DFT results

With DFT (PBEsol), we obtain for rutile SnO2 (space group P42/mnm) (+1.6% biaxial strain in the (001) plane) a lowest ω_opt(Γ) (< 0 if imaginary) of 117.6 1/cm.
Calculations on rhombohedral MoS2 with HSE06@PBE yield a theoretical electronic band gap of 1.24 eV.
With vdW-DF, we obtain for rocksalt ZrN (space group Fm-3m, no. 225) (+4.5% biaxial strain in the (110) plane) an atomic volume of 13.3 Å³/atom. Experimentally, unstrained ZrN (Fm-3m) has a volume of 11.99 Å³/atom (diffraction).
With DFT (PBEsol), we obtain for YGaN2 (space group P3m1, no. 156) an effective mass of electrons of 0.14 m0.
Calculations on MnTe2 (space group Fd-3m, no. 227) with DFT (PBE) yield a lowest ω_opt(Γ) (< 0 if imaginary) of 63.70 1/cm.
Calculations on Cd3Hg2S3Se2 (space group R3m, no. 160) (-1.5% biaxial strain in the (0001) plane, other dimensions held) with PBEsol+D3 yield a total energy per atom referenced to zero strain of 5.814 meV/atom and a mean in-plane normal stress in the tension-positive convention of -2.544 GPa.
Calculations on Al2SeS (space group P-6m2, no. 187) with PBE+D3(BJ) yield an atomic volume of 23.0 Å³/atom.
Calculations on GaAlSb2 (space group R3m, no. 160) with DFT (PBEsol) yield a theoretical electronic band gap of 0.28 eV.
With DFT (PBEsol), we obtain for Fe2PtNi5 (space group Pmm2) a density of states within about 0.4 eV of the Fermi energy of 0.907 states/eV per atom, a spin polarization near the Fermi level of -54.69 % and a largest atomic spin magnetic moment of 2.916 μ_B.
Calculations on Al3AsSb2 (space group P3m1, no. 156) with DFT-LDA yield a formation energy from the elements of -0.27 eV atom⁻¹.
Calculations on In2GaN2As (space group P3m1, no. 156) (-2% uniaxial strain along [0001]) with PBE+D3 yield an atomic volume of 18.0 Å³/atom.
Calculations on rutile TiO2 (space group P42/mnm) with DFT (PBE) yield an a-axis lattice constant of 4.647 angstrom, a unit-cell parameter c of 2.968 angstrom, a calculated density of 4.139 g/cm^3, an average nearest-neighbor distance ⟨dNN⟩ of 1.960 angstrom, a shortest center-to-vertex distance in the O coordination polyhedron of 1.960 angstrom and a distance from O to its farthest first-shell neighbor of 2.004 angstrom. Experimentally, it has a = 4.584, c = 2.953 Å (rutile) and a density of 4.23 g/cm³ (rutile, natural mineral).